DFT results

r2SCAN-L run on NbMoSiGe3 (Amm2) finished: cell volume per atom = 15.4 Å³/atom
TM run on Ti2VSi2Ge (Cmmm) finished: cell volume per atom = 14.1 Å³/atom
PET-OMat-S (machine-learned potential) run on monoclinic Ta2O5 (C2/m, no. 12) finished: cell volume per atom = 18.6 Å³/atom [measured: Ta2O5 (Pmmm): volume = 12.73 Å³/atom (diffraction)]
r²SCAN run on monoclinic Ge6Sn3SiC6 (Pm, no. 6) finished: cell volume per atom = 15.6 Å³/atom
r²SCAN run on tetragonal V8W (I4/mmm, no. 139) finished: cell volume per atom = 13.5 Å³/atom
GGA-PBEsol run on SrNi2F6 (P-31m) finished: cell volume per atom = 13.7 Å³/atom
MACE-MPA-0 (machine-learned potential) run on Fe3As (P63/mmc) finished: cell volume per atom = 11.7 Å³/atom
r²SCAN run on orthorhombic TaTi2Mo5 (Fmmm, no. 69) finished: cell volume per atom = 15.9 Å³/atom
rev-vdW-DF2 run on As2S2O (C2) (remark: doubtful) finished: cell volume per atom = 23.4 Å³/atom
PET-OMat-S (machine-learned potential) run on Sr4BiBr5 (C2/m) finished: cell volume per atom = 40.8 Å³/atom
GGA-PBEsol run on Hf3Cu2Al7 (R-3m) finished: cell volume per atom = 15.9 Å³/atom
GGA-PBEsol run on monoclinic Na2LiCa6N3Te3 (C2/m, no. 12) (remark: doubtful: it relaxed to a cell whose proportions differ from the given one's by over 8%) finished: cell volume per atom = 21.0 Å³/atom